Calculated properties

According to DFT-PBE, Ga_Si (next to 3 Si and 1 Sn) in cubic ordered Sn0.125Si0.875 (space group No. 215) (substituted fraction x = 1/28) has a computed electronic gap between occupied and empty levels of 0.000 eV.
At the vdW-DF2 level, substitutional vanadium on the Ta site in trigonal TaMoSe3Te (space group No. 156) (substituted fraction x = 1/4) shows a spin polarization near the Fermi level of -8.69 %, a total spin moment per cell of 2.118 μ_B and a highest spin magnetic moment among all atomic sites of 1.379 μ_B.
At the DFT-PBEsol level, a 2D form of ordered GeS0.25Se0.5Te0.25 shows an ionization potential of 4.27 eV.
At the r2SCAN+D3(BJ) level, Va_Pt× in trigonal ZrPtSe3Te (space group No. 156) (24-site supercell) shows a DOS within ~0.4 eV of E_F of 0.266 states/eV per atom.
At the DFT-PBE level, HfZrNi2Sn2 (space group R3m) shows an electron effective mass m* of 0.54 m0.
At the PET-OMat-S (machine-learned potential) level, monoclinic NbMoS4 (space group No. 12) (remark: doubtful: it includes the strain energy of another functional's geometry) shows a heat of formation of -0.93 eV atom⁻¹.
At the DFT-PBEsol level, monoclinic ordered Ga0.75Al0.25As0.5P0.25Sb0.25 (space group No. 6) shows a heat of formation of -0.29 eV atom⁻¹.
According to DFT-PBE, the (10-10) surface of wurtzite InSb (space group P63mc) (12.2 Å film) has a mean nearest-neighbour distance of 2.844 Å, a height difference between the highest and lowest nuclei in the film of 10.12 Å and a shortest nearest-neighbor distance of 2.792 Å.
At the SevenNet-l3i5 (machine-learned potential) level, Ti_Lu in orthorhombic Lu2CoAl8 (space group No. 65) (substituted fraction x = 1/6) shows a substitution energy E_sub of 0.22 eV.
According to rev-vdW-DF2, As_Te (site 2 of 3) in trigonal ordered W0.5Mo0.5Se0.5Te1.5 (space group No. 156) (16.7% As-doped) has an average bond length at the dopant site (3 nearest neighbors) of 2.530 Å and a relative variation of the volume per atom of -4.075 %.
According to PET-MAD-S 1.6+D3(BJ) (machine-learned potential), rhombohedral ordered Cs3.5Rb0.5PbCl6 (space group No. 155) has a v_t (polycrystal) of 1.528 km/s and a Debye temperature from elastic constants of 152.1 K.
At the DFT-PBE level, L10 NiAu (110) (4.2 Å thick) shows a DOS within ~0.2 eV of E_F of 1.620 states/eV per atom, a spin polarization near the Fermi level of -76.73 % and a highest spin magnetic moment among all atomic sites of 0.585 μ_B.
According to DFT-PBEsol, Cl_Se in rhombohedral ordered MnS0.5Se0.5 (space group No. 166) (substituted fraction x = 1/7) has a substitution energy E_sub of -0.06 eV.
At the DFT-PBE level, orthorhombic TaMoC2 (space group No. 44) shows a DOS within ~0.4 eV of E_F of 0.526 states/eV per atom.
At the PBE+D3(BJ) level, a 2D form of monoclinic ordered In0.5Ga0.5S0.25Se0.75 (space group No. 8) (thickness of 2 layers) (remark: doubtful) shows an electron affinity of 4.75 eV.
According to PBEsol0, Ta_Zr (4-fold site) in tetragonal Zr3GeO8 (space group No. 121) (substituted fraction x = 1/6) has a computed largest energy gap near the Fermi level of 4.100 eV, a computed electronic gap between occupied and empty levels of 1.864 eV, a total spin moment per cell of 1 μ_B and a highest spin magnetic moment among all atomic sites of 0.683 μ_B.
According to DFT-PBEsol, bcc tantalum (110) (11.6 Å thick) has a vacuum work function of 4.84 eV. In experiments on the (110) surface of Ta (Im-3m), the work function is 4.8 eV (bcc, single crystal, (110) face, thermionic emission).
According to DFT-PBEsol, Ti_Ru× in B2 TiRu (space group No. 221) (supercell of 32 atoms, under ruthenium-rich conditions) has an E_form of 3.31 eV.
According to MS2, a neutral O interstitial in Mg3P2 (space group P-3m1) (30-atom cell) has a computed largest energy gap near the Fermi level of 1.675 eV and a computed electronic gap between occupied and empty levels of 1.675 eV. In experiments on undoped Mg3P2 (Ia-3), the band gap is 1.6 eV (approximate value).
According to DFT (LDA), a 2D form of trigonal ordered In0.5Ga0.5Se0.5Te0.5 (space group No. 156) (1L nanosheet) (remark: doubtful) has an electron affinity of 4.76 eV.
At the r2SCAN+rVV10 level, tetragonal BaMgSi (space group No. 129) (remark: doubtful: it includes the strain energy of another functional's geometry) shows a heat of formation of -0.49 eV atom⁻¹.
According to SevenNet-l3i5 (machine-learned potential), F_O in tetragonal tin monoxide (substituted fraction x = 1/16) (remark: doubtful: it includes the strain energy of another functional's geometry) has a substitution energy E_sub of -0.26 eV.
According to HSEsol, tetragonal CdCr2Se4 (cadmium chromium selenide) (space group No. 141) has a computed largest energy gap near the Fermi level of 1.176 eV, a computed electronic gap between occupied and empty levels of 1.176 eV and a highest spin magnetic moment among all atomic sites of 3.172 μ_B. Measurements on CdCr2Se4 (Fd-3m) find a band gap of 1.16 eV (20 K).
According to DFT (LDA), a 2D form of rhombohedral CaAsTe3 (space group No. 148) (1L nanosheet) has an ionization potential of 5.80 eV.